{"formula": "SnCdRh", "sg": "F-43m, no. 216", "xc": "DFT-r2SCAN", "volume per atom [Å^3/atom]": 20.8}
{"formula": "Pt4Ni2Si3", "sg": "I4/mmm, no. 139", "xc": "DFT-r2SCAN", "volume per atom [Å^3/atom]": 14.3}
{"formula": "TeO3", "sg": "Cmcm, no. 63", "xc": "r2SCAN+rVV10", "volume per atom [Å^3/atom]": 13.2, "observed": "TeO3 (R-3c): volume 11.35 Å³/atom (diffraction)"}
{"formula": "Y4As2Se3", "sg": "P-3m1", "xc": "r2SCAN+rVV10", "volume per atom [Å^3/atom]": 26.8}
{"formula": "Na4(BH4)3Br", "sg": "P2/c", "xc": "r2SCAN+rVV10", "volume per atom [Å^3/atom]": 10.4}
{"formula": "PbSnO4", "sg": "Pbcn", "xc": "DFT-r2SCAN", "volume per atom [Å^3/atom]": 12.9}
{"formula": "BaLa5ZnS5", "sg": "P4/nmm", "xc": "DFT-r2SCAN", "volume per atom [Å^3/atom]": 27.4}
{"formula": "K2AgSbS3", "sg": "P213", "xc": "r2SCAN+rVV10", "volume per atom [Å^3/atom]": 27.6}
{"formula": "W3Sc2O12", "sg": "R-3c, no. 167", "xc": "DFT-r2SCAN", "volume per atom [Å^3/atom]": 19.3, "observed": "W3Sc2O12 (Pbcn): volume 18.18 Å³/atom (200 K, diffraction)"}
{"formula": "MnFeSnSb2P6O24", "sg": "R3, no. 146", "xc": "r2SCAN+U", "volume per atom [Å^3/atom]": 12.8}
{"formula": "BaSrSiO4", "sg": "Pnma", "xc": "DFT-r2SCAN", "volume per atom [Å^3/atom]": 14.8}
{"formula": "Al2In4O9", "sg": "Cmcm, no. 63", "xc": "DFT-r2SCAN", "volume per atom [Å^3/atom]": 11.6}
{"formula": "Na2Y2Hg3", "sg": "P4/mmm", "xc": "r2SCAN+rVV10", "volume per atom [Å^3/atom]": 26.1}
{"formula": "gamma-MnSe", "xc": "r2SCAN+rVV10", "volume per atom [Å^3/atom]": 24.6, "observed": "volume 24.70 Å³/atom (diffraction)"}
{"formula": "Hg2Ag3Sc", "sg": "C2/m, no. 12", "xc": "DFT-r2SCAN", "volume per atom [Å^3/atom]": 19.2}
{"formula": "La2TaO6H", "sg": "P21, no. 4", "xc": "DFT-HSE06", "volume per atom [Å^3/atom]": 13.9}
{"formula": "Cd15Ga16SnO16N16", "sg": "P1", "xc": "DFT-HSE06", "volume per atom [Å^3/atom]": 13.5}
{"formula": "Ba2TaSbP2", "sg": "Pnma", "xc": "r2SCAN+rVV10", "volume per atom [Å^3/atom]": 31.6}
{"formula": "GaMo4Nb2Sb", "sg": "Pmmm, no. 47", "xc": "DFT-r2SCAN", "volume per atom [Å^3/atom]": 16.4}
{"formula": "ReI3", "sg": "P21/m", "xc": "r2SCAN+rVV10", "volume per atom [Å^3/atom]": 36.6, "observed": "volume 35.92 Å³/atom (diffraction)"}
{"formula": "B11 TiAg", "sg": "P4/nmm", "xc": "DFT-r2SCAN", "volume per atom [Å^3/atom]": 16.9, "observed": "TiAg (P4/mmm): volume 17.17 Å³/atom (diffraction)"}
{"formula": "AgPt6Hf", "sg": "P4/mmm, no. 123", "xc": "DFT-r2SCAN", "volume per atom [Å^3/atom]": 15.9}
{"formula": "BeZn2CdTe4", "sg": "I-4, no. 82", "xc": "r2SCAN+rVV10", "volume per atom [Å^3/atom]": 28.1}
{"formula": "AlLiGeSiN4", "sg": "Pc, no. 7", "xc": "DFT-r2SCAN", "volume per atom [Å^3/atom]": 10.2}
{"formula": "Ti3Al7", "sg": "C2/m", "xc": "DFT-r2SCAN", "volume per atom [Å^3/atom]": 15.7}
{"formula": "TcBa2CsO6", "sg": "P21/c, no. 14", "xc": "DFT-r2SCAN", "volume per atom [Å^3/atom]": 17.3}
{"formula": "Tl2Si2O7", "sg": "C2/m", "xc": "DFT-HSE06", "volume per atom [Å^3/atom]": 12.7}
{"formula": "ZnMg2O3", "sg": "P4/mmm, no. 123", "xc": "DFT-r2SCAN", "volume per atom [Å^3/atom]": 9.4}
{"formula": "Pt4Si", "sg": "P4/nmm, no. 129", "xc": "DFT-r2SCAN", "volume per atom [Å^3/atom]": 15.4}
{"formula": "rock-salt MnN", "xc": "OFR2", "volume per atom [Å^3/atom]": 8.8}
{"formula": "double perovskite ReYBa2O6", "xc": "DFT-r2SCAN", "volume per atom [Å^3/atom]": 14.7, "observed": "ReYBa2O6 (P21/c): volume 14.68 Å³/atom (diffraction)"}
{"formula": "GaNiSb", "sg": "R-3m, no. 166", "xc": "DFT-r2SCAN", "volume per atom [Å^3/atom]": 17.9}